How well do first-principles methods describe stannite Cu2CdSnSe4 (I-42m)?

Volume. Calculations give 26.2 Å³/atom with B3LYP, 24.55 Å³/atom with DFT-r2SCAN, 23.78 Å³/atom with SOGGA, 26.42 Å³/atom with RPBE, 24.44 Å³/atom with MS2, 25.39 Å³/atom with DFT-PBE, 24.82 Å³/atom with DFT-HSE06, 24.01 Å³/atom with OFR2, 24.75 Å³/atom with vdW-DF3-opt2, 23.9 Å³/atom with HSEsol, 25.38 Å³/atom with SevenNet-l3i5 (machine-learned potential), 24.05 Å³/atom with DFT-PBEsol, 23.26 Å³/atom with PBEsol+D3(BJ) and 24.59 Å³/atom with PET-MAD-S 1.6 (machine-learned potential). Measurements give 24.26 Å³/atom (diffraction).

Lattice constant c. Calculations give 11.5 Å with DFT-HSE06, 11.68 Å with rVV10, 11.99 Å with vdW-DF2, 11.43 Å with r2SCAN0, 11.76 Å with RPBE, 11.4 Å with r2SCAN+rVV10, 11.71 Å with BEEF-vdW, 11.4 Å with DFT-PBEsol, 11.49 Å with PBE0, 11.61 Å with DFT-PBE, 11.42 Å with r2SCAN+D4, 11.48 Å with MS2, 11.47 Å with DFT-r2SCAN and 11.29 Å with DFT (LDA). Measurements give 11.404 Å (diffraction) and 11.389 Å (295 K, powder XRD).

Density. Calculations give 5.51 g/cm³ with DFT-PBE, 5.79 g/cm³ with r2SCAN+rVV10, 5.817 g/cm³ with DFT-PBEsol and 5.699 g/cm³ with DFT-r2SCAN. Experiment gives 5.77 g/cm³ (stannite, 298 K), 5.778 g/cm³ (stannite, 300 K, X-ray) and 5.76 g/cm³ (tetragonal).

Melting point. Calculations give 743.6 K with DFT-PBEsol and 893.2 K with DFT-r2SCAN. In the lab it is 768 °C, or 1041 K (incongruent), 780 °C, or 1053 K (tetragonal, incongruent) and 1063 K.

Band gap. Calculations give 0.00 eV with DFT (LDA), 0.00 eV with vdW-DF3-opt2, 0.00 eV with PBE+D3(BJ), 0.00 eV with BLYP, 0.65 eV with HSEsol, 1.21 eV with PBE0, 0.00 eV with LDA+U, 0.00 eV with DFT-PBEsol, 1.01 eV with HISS, 0.00 eV with DFT-PBE, 0.27 eV with mBJ, 0.16 eV with HLE17, on the r2SCAN structure, 0.00 eV with MS2 and 0.32 eV with TPSSh. Experiment gives 0.96 eV, 0.9 eV, 0.89 eV (tetragonal) and 0.94 eV (stannite, 300 K, direct, average or recommended value).

Lattice thermal conductivity at 300 K. Calculations give 5.022 W/(m K) with DFT-PBEsol, 3.329 W/(m K) with PET-OMat-S+D3(BJ) (machine-learned potential), 5.5 W/(m K) with DFT-r2SCAN and 3.711 W/(m K) with PET-OMAD-S+D3(BJ) (machine-learned potential). Measurements give 2.9 W/(m K) (thermal conductivity, polycrystal, 295 K, laser flash) and 1.01 W/(m K) (thermal conductivity).

Lattice constant a. Calculations give 5.836 Å with MS2, 5.854 Å with DFT-r2SCAN, 5.916 Å with DFT-PBE, 5.83 Å with SCAN, 5.866 Å with vdW-DF3-opt2, 5.806 Å with DFT-PBEsol, 5.837 Å with vdW-DF-cx, 5.874 Å with PBE0, 5.972 Å with revPBE, 6.111 Å with vdW-DF2, 5.736 Å with DFT (LDA), 5.824 Å with r2SCAN+rVV10, 5.951 Å with rVV10 and 5.879 Å with DFT-HSE06. In the lab it is 5.832 Å (tetragonal), 5.834 Å (tetragonal) and 5.814 Å (tetragonal).